DFT results

compound & space group & system & functional & remark & result & observed \\
\hline
orthorhombic copper zinc silicon sulfide & - & As_S (site 1 of 3), 1/16 substitution & r2SCAN & - & unit-cell parameter a 7.285 Å; unit cell dimension b 6.466 Å; c-axis lattice parameter 6.154 Å; average of the 4 shortest interatomic distances from the doping site 2.341 Å; relative change in volume per atom 1.139 % & - \\
Ti2FeIn & P-1 & - & r2SCAN & - & unit-cell parameter a 3.061 Å; unit cell dimension b 6.368 Å; c-axis lattice parameter 6.989 Å; mass density 6.702 g/cc; nearest-neighbor distance averaged over all atoms 2.501 Å; avg. distance from Fe to its 9 NNs 2.549 Å & - \\
In₂AlPAs₂ & P3m1 & Hg_Al (next to 1 As and 3 P), 1/8 substitution & r2SCAN & - & unit-cell parameter a 4.167 Å; c-axis lattice parameter 20.58 Å; average of the 4 shortest interatomic distances from the doping site 2.607 Å; relative change in volume per atom 0.623 % & - \\
HgZn3S4 & Pmn21 & - & HSE06 & - & unit-cell parameter a 7.831 Å; unit cell dimension b 6.779 Å; c-axis lattice parameter 6.422 Å & - \\
K₂MnHgCl₆ & P-1 & - & HSE06 & not the ground state & unit-cell parameter a 6.941 Å; unit cell dimension b 7.450 Å; c-axis lattice parameter 7.134 Å; mass density 3.304 g/cc; nearest-neighbor distance averaged over all atoms 2.605 Å; minimum atomic pair distance r_min 2.428 Å & - \\
Ba₂TaRuO₆ & Cmmm & F_O (next to 2 Ru), 1/18 substitution & r2SCAN & - & unit-cell parameter a 8.145 Å; unit cell dimension b 8.144 Å; c-axis lattice parameter 4.077 Å; average of the 2 shortest interatomic distances from the doping site 2.149 Å; relative change in volume per atom 0.923 % & - \\
TlPbBr₃ & Cmcm & - & HSE06 & - & unit-cell parameter a 4.436 Å; unit cell dimension b 14.59 Å; c-axis lattice parameter 11.20 Å & - \\
C49 TiSi2 & Cmcm & Sb substituting for Si (12-fold site), 1 in 36 & r2SCAN & - & unit-cell parameter a 3.542 Å; unit cell dimension b 13.61 Å; c-axis lattice parameter 3.580 Å; average of the 12 shortest interatomic distances from the doping site 2.859 Å; relative change in volume per atom 1.558 % & - \\
YNi₃ & C2/m & Ta_Y (16-fold site), 1/9 substitution & r2SCAN & - & unit-cell parameter a 8.500 Å; unit cell dimension b 4.907 Å; c-axis lattice parameter 8.477 Å; average of the 16 shortest interatomic distances from the doping site 2.908 Å; relative change in volume per atom -1.629 % & - \\
Mn₄FeNi₅ & P4/mmm & - & r2SCAN & - & unit-cell parameter a 2.816 Å; c-axis lattice parameter 15.38 Å; mass density 7.748 g/cc; nearest-neighbor distance averaged over all atoms 2.506 Å; minimum atomic pair distance r_min 2.481 Å & - \\
ScFe₄Ga & F-43m & Nb_Sc, 1/4 substitution & r2SCAN & - & unit-cell parameter a 6.871 Å; average of the 16 shortest interatomic distances from the doping site 2.865 Å; relative change in volume per atom -2.161 % & - \\
YNiGe₃ & Cmmm & - & r2SCAN & - & unit-cell parameter a 4.064 Å; unit cell dimension b 21.50 Å; c-axis lattice parameter 4.091 Å; mass density 6.792 g/cc; nearest-neighbor distance averaged over all atoms 2.457 Å; minimum atomic pair distance r_min 2.281 Å & a = 4.06, b = 21.529, c = 4.063 Å (SmNiGe3-type orthorhombic, powder XRD, on the paper's own axes) \\
SrGe₂O₅ & P-1 & Si_Ge (site 1 of 3), 1/8 substitution & r2SCAN & - & unit-cell parameter a 5.530 Å; unit cell dimension b 5.616 Å; c-axis lattice parameter 6.879 Å; average of the 6 shortest interatomic distances from the doping site 1.830 Å; relative change in volume per atom -1.461 % & - \\
AuCu₂In & I-4m2 & Pt_Au, 1/9 substitution & r2SCAN & - & unit-cell parameter a 3.904 Å; c-axis lattice parameter 8.026 Å; average of the 12 shortest interatomic distances from the doping site 2.756 Å; relative change in volume per atom -0.502 % & - \\
inverse trirutile WV₂O₆ & - & - & r2SCAN & - & unit-cell parameter a 4.621 Å; c-axis lattice parameter 8.865 Å & a = 4.629, c = 8.912 Å (trirutile, X-ray powder diffraction) \\
YbCr2Si2 & I4/mmm & Zr substituting for Yb, 1 in 5 & PBEsol & - & unit-cell parameter a 3.712 Å; c-axis lattice parameter 10.75 Å; average of the 8 shortest interatomic distances from the doping site 2.849 Å; relative change in volume per atom -0.901 % & - \\
zinc selenite (ZnSeO₃) & Pnma & Ca_Zn, 1/8 substitution & r2SCAN & - & unit-cell parameter a 6.001 Å; unit cell dimension b 7.758 Å; c-axis lattice parameter 5.077 Å; average of the 6 shortest interatomic distances from the doping site 2.340 Å; relative change in volume per atom 3.143 % & - \\
wurtzstannite copper zinc silicon selenide & - & Pb_Cu, 1/8 substitution & r2SCAN & - & unit-cell parameter a 7.734 Å; unit cell dimension b 6.923 Å; c-axis lattice parameter 6.577 Å; average of the 4 shortest interatomic distances from the doping site 2.913 Å; relative change in volume per atom 4.154 % & - \\
CaMgY₂Au₄ & R-3m & - & r2SCAN & - & unit-cell parameter a 4.974 Å; c-axis lattice parameter 24.34 Å & - \\
La₂BiS & R-3m & Se_S, x_Se = 14.3% & r2SCAN & - & unit-cell parameter a 4.454 Å; c-axis lattice parameter 21.79 Å; average of the 6 shortest interatomic distances from the doping site 3.109 Å; relative change in volume per atom 0.781 % & - \\
ordered W₀.₁₂₅Mo₀.₈₇₅ & R-3m & - & r2SCAN & - & unit-cell parameter a 8.919 Å; c-axis lattice parameter 10.92 Å & - \\
PrNiZn & P-62m & Pd_Ni (next to 6 Pr and 3 Zn), x_Pd = 16.7% & PBEsol & - & unit-cell parameter a 6.789 Å; c-axis lattice parameter 3.994 Å; average of the 9 shortest interatomic distances from the doping site 2.847 Å; relative change in volume per atom 2.353 % & - \\
LuPdAs & P31m & - & r2SCAN & - & unit-cell parameter a 6.982 Å; c-axis lattice parameter 3.914 Å & - \\
TmFe₄Si₂ & P4₂/mnm & - & PBEsol & - & unit-cell parameter a 6.937 Å; c-axis lattice parameter 3.701 Å; mass density 8.364 g/cc; nearest-neighbor distance averaged over all atoms 2.383 Å; minimum atomic pair distance r_min 2.321 Å & a = 7.123 Å (powder X-ray diffraction) \\